yttrium hafnium arsenide Y2HfAs3 in #164, keeping the Y2HfP3 lattice; HSE06; near-Fermi-level density of states (DOS, window half-width ≈ 0.2 eV) 0.217 states/eV per atom
BeCd3Se4 in I-42m; PBEsol; min. optical phonon freq. at Γ (imag. as negative) 47.74 cm-1
Cr3Si-type Mo3Al; AM05; formation energy per atom -0.2 eV per atom
monocalcium aluminate in #227; SevenNet-l3i5+D3(BJ) (machine-learned potential); formation energy per atom -3.0 eV per atom; vs lab value: CaAl2O4 (amorphous): formation enthalpy -545 kcal/mol (298 K, glass)
CdSiAs2 in P-4m2; vdW-DF2 (remark: without LO-TO splitting); ω_max(Γ) 351 cm-1
Pt2CdZn in Pmmm; PBEsol; min. optical phonon freq. at Γ (imag. as negative) 81.35 cm-1; dimensionless electron–phonon coupling λel-ph 0.148; electron MFP at 300 K 34.01 nm
Sr2ScSbO6 in #148; PBEsol (remark: without LO-TO splitting); ω_max(Γ) 763 cm-1
PtCoO2 in R-3m; PBEsol; resistivity ρ at 300 K 4 micro-ohm cm; vs lab value: resistivity 1.82 μΩ cm (in the basal plane, 295 K, ion-beam-patterned bars)
sudovikovite (platinum diselenide); r2SCAN+rVV10; near-Fermi-level density of states (DOS, window half-width ≈ 0.4 eV) 0.185 states/eV per atom; highest Γ-point phonon frequency of the simulation cell 227.8 cm-1
Ag2CdGeS4 in I-42m, -2% uniaxial strain along [100]; PBEsol+D3(BJ); atomic volume 22 Å3/atom
Zr3Pd4Bi4 intermetallic in #121; PBEsol (remark: doubtful); direction-averaged optical dielectric constant 22.56; orientationally averaged refractive index in the long-wavelength limit 4.749
vanadium iron oxide V3FeO6 in #146; PBEsol (remark: doubtful: it relaxed to a cell whose proportions differ from the given one's by over 8%); K0 206 GPa
zinc-blende BP in F-43m, +1.5% shear strain between [001] and [110]; PBEsol; static dielectric constant κ 9; vs lab value: unstrained BP (F-43m): static permittivity 11
Sr2Si3GeO10 in P-1; rigid-ion Morse (force field); Voigt–Reuss–Hill shear modulus 57.01 GPa; VRH-averaged elastic modulus E 151.6 GPa; isotropic Poisson ratio (VRH) 0.330; speed of sound (longitudinal, polycrystalline) 7.095 km/s; transverse sound velocity vt of the polycrystalline aggregate 3.578 km/s; Debye temperature derived from elastic moduli 529.7 K
TiZnAl2 in I4/mmm; AM05+SOC (remark: doubtful: it includes the strain energy of another functional's geometry); formation energy per atom -0.2 eV per atom; vs lab value: TiZnAl2 (alloy, Pm-3m): formation enthalpy -0.3628 eV/atom (300 K, direct drop calorimetry)
Sc3Ag2 intermetallic in #164; SCAN (remark: doubtful: it includes the strain energy of another functional's geometry); formation energy per atom -0.2 eV per atom
Cu2SnTe3 in Imm2, +3% biaxial strain in the (010) plane; HSE06; atomic volume 30 Å3/atom
zinc tungsten nitride ZnWN2 in #194, (10-10) plane strained biaxially by -1.5%; r2SCAN; atomic volume 10 Å3/atom
Rb3TlCl4 in I4/mmm; PET-OMat-S (machine-learned potential); atomic volume 37 Å3/atom
Mo2Co3Cu in P-6m2; PBEsol (remark: doubtful: two programs disagree under PBEsol); net spin moment 0.1 μ_B/atom
WCuNi2 intermetallic in #119; MACE-MPA-0 (machine-learned potential) (remark: without LO-TO splitting); ω_max(Γ) 231 cm-1
FeRuRhGe in F-43m; HSE06; near-Fermi-level density of states (DOS, window half-width ≈ 0.2 eV) 0.267 states/eV per atom; electron spin polarization in an energy window around EF 40.49 %; maximum local spin moment 3.616 μ_B
SrAl2Te2Se2 in Pnc2; r2SCAN; speed of sound (longitudinal, polycrystalline) 3.446 km/s; transverse sound velocity vt of the polycrystalline aggregate 1.991 km/s; Debye temperature derived from elastic moduli 210.4 K
famatinite Cu3SbS4 in #121; LDA (remark: doubtful: it includes the strain energy of another functional's geometry); formation energy per atom -0.3 eV per atom; vs lab value: formation enthalpy -248 kJ/mol (powder, 298 K, EMF)
lithium rhodium nickel carbide LiRh2NiC in #123; r2SCAN (remark: without LO-TO splitting); ω_max(Γ) 596 cm-1
Na2GeMoN4 in I-4, -0.8% uniaxial strain along [001]; r2SCAN (remark: without LO-TO splitting); ω_max(Γ) 975 cm-1
NaBeP in P-6m2; HSE06; min. optical phonon freq. at Γ (imag. as negative) 147.0 cm-1
Li4Mg2Cd2BiSb3 in #42; r2SCAN; crystallographic density Dx 4.842 g/cm³; nearest-neighbor distance averaged over all atoms 2.884 Å; cell parameter a 9.475 Å; b lattice parameter 9.476 Å; lattice parameter c 13.38 Å; Bi–neighbour distance averaged over the 8 closest atoms 2.929 Å
HfTaMo2 intermetallic in #225; PBEsol; formation energy per atom -0.1 eV per atom
Sn2Ge3Se6 in #5; AM05 (remark: doubtful: it includes the strain energy of another functional's geometry); formation energy per atom -0.3 eV per atom
MgZn3Se2Te2 in P3m1; PBEsol; formation energy per atom -0.6 eV per atom
Cu2OSe in #122; PBEsol (remark: without LO-TO splitting); ω_max(Γ) 472 cm-1